DFT results

crystal & symmetry & case & functional & remark & result & measured \\
\hline
La$_3$Sb$_2$Te & P-3m1, no. 164 & - & WC & - & density of states within about 0.2 eV of the Fermi level 0.396 states/eV per atom & - \\
Ca2SnTe3 & P-3m1 & - & PBEsol & - & elastic constant C13 31.73 GPa; elastic constant C33 66.22 GPa; elastic constant C44 36.43 GPa; Poisson's ratio (Hill average) 0.254; longitudinal speed of sound in a polycrystal 3.832 km/s; transverse speed of sound in a polycrystal 2.202 km/s & - \\
Sc$_2$Te & I4/mmm, no. 139 & (001)-plane biaxial strain: +3%, cell clamped out of plane & PBEsol & - & lowest optical phonon at the zone centre (negative if imaginary) 81.76 cm⁻¹ & - \\
ZrAuZn4 & P6/mmm & - & LDA & doubtful: it includes the strain energy of another functional's geometry & formation energy -0.30 eV per atom & - \\
Hg$_3$STe$_2$ & C2, no. 5 & - & r2SCAN0+SOC & - & calculated band gap 2.07 eV & - \\
LiScCuAl & F-43m, no. 216 & in the LiScAuAl lattice & HSE06 & without LO-TO splitting & highest zone-center phonon 387 cm⁻¹ & - \\
InAlBAs₃ & P3m1 & - & LDA & - & volume 20.9 Å³ per atom & - \\
TaRuN & P4/nmm, no. 129 & - & PET-OMAD-S (machine-learned potential) & - & lowest optical phonon at the zone centre (negative if imaginary) 59.62 cm⁻¹ & - \\
KNaMg2P2 & P4mm & - & r²SCAN & - & lattice constant a 4.381 Å; lattice constant c 7.285 Å; density 2.050 g/cm³; mean distance to the nearest neighbour 2.817 Å; mean distance from Mg to its 4 nearest neighbours 2.612 Å & - \\
InSbS$_4$ & P2/m, no. 10 & ε = -1.5% along [010], all other strain components zero & HSE06+D3 & without LO-TO splitting & highest zone-center phonon 365 cm⁻¹ & - \\
BaRh2Sn & R-3m & +1.5% uniaxial strain along [0001], other dimensions held & HSE12s & - & calculated band gap 0.00 eV & - \\
Sn3C5 & P-43m & - & r²SCAN & - & density of states within about 0.4 eV of the Fermi level 0.210 states/eV per atom; shear modulus (Hill average) 101.0 GPa; Young's modulus (Hill average) 252.2 GPa; highest zone-centre vibration of the computed cell 671.7 cm⁻¹; energy of mixing from C and Sn in the Fd-3m structure 1156 meV/atom; Poisson's ratio (Hill average) 0.249 & - \\
VPd & Pmma, no. 51 & uniaxial [100] strain of +1.5% & HSE12 & - & density of states within about 0.2 eV of the Fermi level 0.865 states/eV per atom; mean Fermi velocity 4.139 10⁵ m/s; energy relative to the unstrained cell 1.805 meV/atom; uniaxial stress, positive in tension 3.057 GPa & - \\
Sb$_2$O$_5$ & Fdd2, no. 43 & biaxial ε$_∥$ = +1%, (001) plane & r²SCAN & - & energy relative to the unstrained cell 1.023 meV/atom & - \\
Au3NbSe2STe & Cm & - & MS1 & - & hole mass (harmonic mean over directions) 0.390 m_e; energy of mixing from Au3NbSe3Te and Au3NbS3Te in the R3m structure -0.712 meV/atom & - \\
WMoRhAg & Pmmm, no. 47 & - & HSE06 & - & formation energy 0.40 eV per atom & - \\
HfIr$_2$ & Cmmm, no. 65 & - & MACE-MPA-0 (machine-learned potential) & - & bulk modulus 231 GPa & - \\
zircon-type HfSiO$_4$ & - & biaxial ε$_∥$ = +1%, (100) plane & PBEsol & - & volume 10.9 Å³ per atom & unstrained HfSiO4 (I41/amd): volume = 10.73 Å³/atom (diffraction) \\
Sc$_2$PbHfO$_6$ & R3, no. 146 & - & vdW-DF3-opt1 & - & electron effective mass 1.06 electron masses & - \\
Ba2LaNbO6 & R-3 & -1.6% biaxial strain in the (0001) plane & MACE-MPA-0 (machine-learned potential) & - & energy relative to the unstrained cell 5.358 meV/atom; mean in-plane stress, positive in tension -3.162 GPa & - \\
Ta$_3$CuAl$_2$ & P2/m, no. 10 & - & r²SCAN & - & density 11.45 g/cm³; mean distance to the nearest neighbour 2.774 Å; lattice constant a 4.908 Å; lattice constant b 2.831 Å; lattice constant c 6.892 Å; β of the conventional cell 90.79 ° & - \\
Cu$_5$In & C2/m, no. 12 & (001)-plane biaxial strain: +3%, cell clamped out of plane & PET-OMat-S (machine-learned potential) & without LO-TO splitting & highest zone-center phonon 207 cm⁻¹ & - \\
ZrFeRhGa & F-43m, no. 216 & under an applied pressure of 3 GPa & PET-OMAD-S (machine-learned potential) & - & lowest optical phonon at the zone centre (negative if imaginary) 193.7 cm⁻¹ & - \\
CdHfN$_2$ & R-3m, no. 166 & biaxial ε$_∥$ = +1.6%, (0001) plane & HSE12 & - & calculated smallest direct gap 3.711 eV; energy relative to the unstrained cell 9.266 meV/atom; mean in-plane stress, positive in tension 7.421 GPa & - \\